First-principles data

RbSc8Cl8 (R-3m) / r2SCAN+rVV10 / theoretical density: 2.67 g/cm³ / decomposition energy ΔEd (compound minus competing phases): -9 meV/atom / cohesive energy of the solid: 4.37 eV atom⁻¹ / D(EF): 0.14 per eV per atom
Mn3Co2As5 (R-3m) / r²SCAN / theoretical density: 6.84 g/cm³ / decomposition energy ΔEd (compound minus competing phases): 17 meV/atom / cohesive energy of the solid: 3.69 eV atom⁻¹ / D(EF): 0.28 per eV per atom
scandium carbodiimide (R-3c) / HSE06 / calculated Eg^dir: 4.75 eV / theoretical density: 2.34 g/cm³ / decomposition energy ΔEd (compound minus competing phases): -26 meV/atom
TlTi2TaS6 (P-31m) / r²SCAN / net magnetic moment μ: 0.00 μB per atom
Pd4AsS7 (P21), (010) surface, slab: large / r²SCAN / DFT-r2SCAN adsorption energy of atomic hydrogen: -0.19 eV / DFT-r2SCAN adsorption energy of atomic sulfur: 0.48 eV / r²SCAN adsorption energy difference ΔE_H* − ΔE_S*: -0.67 eV
LiHgZnInSe2S2 (P1), (1-10) slab / r2SCAN+rVV10 / surface formation energy: 0.60 J m⁻²
Zr3Hg2C2 (R-3m), (0001) slab / r²SCAN (remark: on (0001), nearest to Hg) / r2SCAN activation energy for H2O dissociation from the gas phase: 0.98 eV / H2O dissociation barrier relative to the adsorbed molecule at the r2SCAN level: 1.28 eV / energy of the H2O dissociation transition state with the r2SCAN functional: 0.98 eV
Mg2CdTe3 (Cmc21) / HSE06 / calculated band-gap energy: 2.64 eV
Ba4CaYW4N12 (Cmmm) / r²SCAN / net magnetic moment μ: 0.00 μB per atom
X2-Lu2SiO5 (C2/c) / HSE06 / calculated Eg^dir: 6.21 eV; vs experiment: optical gap 6.6 eV (8 K)
LaBi2Cu3O3Se3 (Pmmn) / r²SCAN / theoretical density: 8.11 g/cm³ / decomposition energy ΔEd (compound minus competing phases): -3 meV/atom / cohesive energy of the solid: 4.25 eV atom⁻¹
Ni6RuZn (P-6m2) / r²SCAN / compression modulus: 199 GPa